DFT results

| compound | symmetry | lab value | functional | mean atomic volume [Å3/atom] |
|---|---|---|---|---|
| β-Na2S2 | P63/mmc | Na2S2 (R-3m): volume 26.23 Å³/atom (diffraction) | PBE0 | 22 |
| K$_{2}$Ca(CO$_{3}$)$_{2}$ | R$\bar{3}$m | volume 13.80 Å³/atom (diffraction) | SCAN | 14 |
| γ-disilver tungstate | - | - | DFT-PBE | 15 |
| aluminium trichloride | C2/m | volume 22.09 Å³/atom (diffraction) | LAK | 22 |
| rock-salt neodymium(III) nitride | - | volume 16.58 Å³/atom (diffraction) | vdW-DF-cx | 17 |
| hexagonal yttrium monoaluminate | - | volume 12.34 Å³/atom (diffraction) | B3LYP | 12 |
| barium orthovanadate | R$\bar{3}$m | volume 15.88 Å³/atom (diffraction) | SCAN | 16 |
| KZn4(BO3)3 | P2/c | volume 12.70 Å³/atom (diffraction) | AM05 | 13 |
| TlCr5Se8 | C2/m | volume 20.76 Å³/atom (diffraction) | optB88-vdW | 21 |
| cesium cerium cadmium selenide CsCeCdSe$_{3}$ | Cmcm | volume 32.91 Å³/atom (153 K, diffraction) | RPBE | 37 |
| barium chromate(V) | R$\bar{3}$m | volume 15.68 Å³/atom (296 K, diffraction) | r²SCAN+D4 | 16 |
| SmNbO4 | C2/c | - | DFT-PBE | 13 |
| Rb2CuVS4 | Fddd | volume 26.55 Å³/atom (293 K, diffraction) | optB88-vdW | 26 |
| hexagonal vanadium diboride | - | volume 7.93 Å³/atom (295 K, diffraction) | optB88-vdW | 8 |
| Ho-Au compound HoAu$_{2}$ | I4/mmm | volume 20.15 Å³/atom (diffraction) | BEEF-vdW | 21 |
| MoBr3 | Pmmn | volume 28.70 Å³/atom (298 K, diffraction) | DFT (LDA) | 26 |